First-principles data

Measurements on CdS (hexagonal, P63mc) find a band gap of 2.53 eV. According to PBE+D3(BJ), rock-salt CdS has a computed bandgap of 0.2 eV.
In the lab, AlN (F-43m) shows a highest zone-centre phonon of 646 cm⁻¹ (film, infrared spectroscopic ellipsometry). At the DFT-PBEsol level, AlN in Fm-3m (+2% uniaxial strain along [111]) (remark: without LO-TO splitting) shows a highest Γ-point phonon frequency of 445 cm-1.
According to DFT-r2SCAN, a two-dimensional structure of niobium telluride NbTe₂ has a N(E) within ~0.2 eV of EF of 0.961 states/eV per atom.
According to DFT (LDA), a two-dimensional structure of S₃Se₃Zr₂ (-2% biaxial strain in its plane) (remark: doubtful) has a WF of 5.1 eV.
According to PBE+D3, NaPb in P4/mmm has a lowest zone-centre optic mode frequency (negative when imaginary) of 105.9 cm-1.
At the DFT-PBE level, Cd₄Se₄TeZn in R3m shows a lowest zone-centre optic mode frequency (negative when imaginary) of 22.80 cm-1.
At the RPBE level, the vanadium silicide VSi in Fm3̄m shows a computed bandgap of 0.0 eV.
At the PBE+D3(BJ) level, Al3PAs2 in P3m1 (+1% biaxial strain in the (0001) plane, other dimensions held) shows an E_strained − E_unstrained of 2.580 meV/atom and an average in-plane stress (σxx + σyy)/2 (tensile > 0) of 1.839 GPa.
At the GFN1-xTB (tight binding) level, SnGe3 in P-3m1 (+0.8% biaxial strain in the (0001) plane) shows a lowest zone-centre optic mode frequency (negative when imaginary) of 30.01 cm-1.
According to PET-OMat-S (machine-learned potential), Al4P3As in Amm2 has a bulk modulus of 79 GPa.
According to SevenNet-0 (machine-learned potential), CoPd2NiGe4 in Pm (remark: doubtful: it relaxed to a cell whose proportions differ from the given one's by over 8%; without LO-TO splitting) has a highest Γ-point phonon frequency of 256 cm-1.
According to rev-vdW-DF2, the lead tin oxide PbSnO₂ in P4mm has a C33 of 28.89 GPa, a C44 of 23.14 GPa and a νH of 0.268.
According to BLYP, wurtzite BP in P6₃mc has a lowest zone-centre optic mode frequency (negative when imaginary) of 227.6 cm-1.
At the AM05 level, a sheet of NbS2 shows a lowest zone-centre optic mode frequency (negative when imaginary) of 215.6 cm-1.
At the revPBE level, the sodium lithium niobium oxide Na₂LiNbO₄ in P6̄m2 shows a lowest zone-centre optic mode frequency (negative when imaginary) of -93.31 cm-1.
At the DFT-PBEsol level, the tantalum niobium nitride Ta₂NbN₃ in P6̄m2 shows an average volume per atom of 11 Å3/atom.
At the PBE+U level, the strontium nickel indium oxide Sr₂NiIn₂O₆ in Cmce shows an average volume per atom of 15 Å3/atom.
According to SCAN, the titanium molybdenum platinum silicide Ti₂MoPtSi₄ in Pm has a N(E) within ~0.2 eV of EF of 0.558 states/eV per atom.
According to DFT-HSE06, TaVO5 in P4/nmm has a computed bandgap of 3.2 eV.
According to DFT-PBE, the hafnium zirconium nitride HfZrN₂ in Cm has an average volume per atom of 12 Å3/atom.
According to DFT-PBEsol, the calcium ruthenium zirconium oxide CaRu₂ZrO₆ in R32 has an average volume per atom of 11 Å3/atom.
Measurements on unstrained CuV2O6 (triclinic, P-1) find an ordered moment of 0.72 μB (for Cu, 0 K, powder neutron diffraction with NMR extrapolation). At the DFT-PBEsol level, the copper vanadium oxide CuV₂O₆ in P1̄ (+1.5% biaxial strain in the (010) plane) shows a largest atomic spin magnetic moment of 0.561 μB and an E_strained − E_unstrained of 2.658 meV/atom.
According to DFT-PBEsol, N₂STi₂ in Cmc2₁ has a density of 2.932 g cm⁻³, a mean nearest-neighbour (NN) spacing of 1.968 Å, an a-axis length of 11.30 Å, a b-axis length of 5.900 Å, a cell length c of 5.296 Å and a mean distance between the sulfur site and the 2 closest atoms of 2.279 Å.
At the PET-OMAD-S (machine-learned potential) level, the tungsten molybdenum silicide W₂MoSi₆ in C222 (+1% biaxial strain in the (001) plane, other dimensions held) shows an E_strained − E_unstrained of 3.885 meV/atom and an average in-plane stress (σxx + σyy)/2 (tensile > 0) of 4.565 GPa.